- SrPb intermetallic (Cmcm): PBE volume 37.5 Å³ per atom [observed: volume 35.66 Å³/atom (diffraction)]
- Bi2Se3 (Pnma), (100) surface, 11.7 Å film: r2SCAN+rVV10 (remark: doubtful: it includes the strain energy of another functional's geometry) surface energy 0.24 J/m²
- K2Au3 intermetallic (Immm): r2SCAN+D4 (remark: doubtful: it includes the strain energy of another functional's geometry) formation energy -0.33 eV per atom
- lanthanum lutetium boride (LaLuB12) (Fm-3m): r2SCAN density of states within about 0.4 eV of the Fermi level 0.128 states/eV per atom
- ordered Ge0.2Si0.8C (P3m1), antimony atom occupying a germanium lattice site (SbGe), 1/4 substitution: TPSS (remark: doubtful: it includes the strain energy of another functional's geometry) substitution energy 3.23 eV
- NiAl3 intermetallic (P21/m): PBEsol lattice constant a 6.320 Å, lattice constant b 2.852 Å, lattice constant c 6.587 Å, density 4.089 g/cm³, mean distance to the nearest neighbour 2.518 Å, β of the conventional cell 107.3 ° [observed: NiAl3 (Pnma): density 3.957 g/cm³ (X-ray)]
- HfZrTiN3 (P3m1), F substituting for N (site 4 of 6), 5.56% F: PBE density of states within about 0.4 eV of the Fermi level 0.355 states/eV per atom
- RhCo2 (Immm), (010) surface, 7.2 Å film: PBE surface energy 2.29 J/m²
- Ga2In2S3Se (Pm): PBEsol static dielectric constant 19.2
- lanthanum ruthenium phosphide (LaRu2P2) (I4/mmm), (1 0 1) facet, 3.8 Å thick: LDA (remark: doubtful: it includes the strain energy of another functional's geometry) surface energy 1.91 J/m²
- MoSeTe (P63mc), atomically thin sheet, layer count 1: LDA (remark: doubtful) ionization potential 5.74 eV
- ordered Hf0.5Zr0.5N (P-3m1), neutral nitrogen interstitial (N_i), 32-atom host supercell: LAK density of states within about 0.4 eV of the Fermi level 0.233 states/eV per atom
- aluminum nitride (AlN), neutral nitrogen vacancy (VN), 36-atom host supercell: PBEsol mean outward shift of the defect site's first shell of neighbours -0.028 Å, largest shift of a host atom 0.033 Å
- gallium fluoride (GaF3) (R-3c): PBE static dielectric constant 6.8
- Al4GeO8 (C2/m), (001) surface, 7.6 Å film: PBE electron affinity 4.90 eV
- tantalum tungsten nitride (TaWN2) (Imm2), (1 0 0) facet, 4.4 Å thick: PBE work function 4.05 eV
- ordered Mg0.5Zn0.5Se(11-20) surface (R3m), 6.1 Å thick: MACE-MPA-0 (machine-learned potential) surface energy 0.39 J/m²
- Cd3Zn2S5 (Cm), neutral Zn vacancy (site 2 of 2), 30-atom cell, from the pure elements: WC (remark: doubtful: it includes the strain energy of another functional's geometry) formation energy 4.18 eV
- Fe2CoPt3Ni2 intermetallic (R3m): EAM (force field) shear modulus (Hill average) 52.74 GPa, Young's modulus (Hill average) 143.8 GPa, elastic constant C11 272.0 GPa, elastic constant C12 145.3 GPa, elastic constant C13 117.8 GPa, elastic constant C33 275.6 GPa
- lithium gallium aluminum oxide (Li2GaAlO4) (C2221), zinc atom occupying a lithium lattice site (ZnLi) (site 1 of 2), 1/8 substitution: LDA calculated widest gap near the Fermi level 3.391 eV, calculated gap between filled and empty levels 0.000 eV
- hafnium zirconium titanium nitride (Hf4ZrTiN4) (Pm): PBEsol density 11.31 g/cm³, mean distance to the nearest neighbour 2.214 Å, lattice constant a 5.494 Å, lattice constant b 3.176 Å, lattice constant c 7.857 Å, β of the conventional cell 103.3 °
- ZrSiO4 (I41/amd): PBEsol formation energy -3.26 eV per atom [observed: formation enthalpy -486 kcal/mol (zircon, 298 K)]
- Be2CaCS (P3m1): PET-OMat-S (machine-learned potential) elastic constant C44 61.22 GPa
- TaAu3S2Te2 (Cmm2), molybdenum atom occupying a tantalum lattice site (MoTa), (010) biaxial strain ε_∥ = -0.8% (ordered-cell indexing), 1 of 4 sublattice sites: PBE (remark: doubtful: it includes the strain energy of another functional's geometry) substitution energy 2.08 eV